compound	space group	system	theory	result	experiment
TiTaNb2N4	P4mm	on the lattice of HfTaNb2N4	r2SCAN+SOC	N(E) within ~0.2 eV of E_F 0.456 states/eV per atom	-
MgGeO2	R-3m, #166	-	GGA-PBEsol	incompressibility 136 GPa	-
L10 AuCu	P4/mmm	-	GGA-PBE	formation enthalpy -0.1 eV per atom	formation enthalpy -18 kJ/mol (at 320 K, by liquid tin solution calorimetry)
H-phase Ti2AlN	-	P = 5 GPa	PET-OMAD-S (machine-learned potential)	volume 12 Å³/atom	-
WMoC	R3m, #160	-	GGA-PBEsol	volume 12 Å³/atom	-
TaC2	P6/mmm, #191	keeping the TaB2 lattice	r²SCAN	N(E) within ~0.2 eV of E_F 0.456 states/eV per atom; mean Fermi velocity ⟨v_F⟩ 8.271 10⁵ m/s; orientationally averaged unscreened plasma frequency 10.20 eV; basal-plane Drude plasma energy ħω_p 10.49 eV; ħω_p,c 9.598 eV; directionally averaged resistivity–mean free path product 4.442 10⁻¹⁶ Ω m²	-
Hf2ZrC2N	P3m1, #156	-	r²SCAN	incompressibility 251 GPa	-
body-centered cubic tantalum	-	-	GGA-PBEsol	electron-phonon coupling strength λ 0.943; electronic MFP λ_e (T = 300 K) 3.702 nm	electron–phonon coupling constant 0.7 (tunnelling)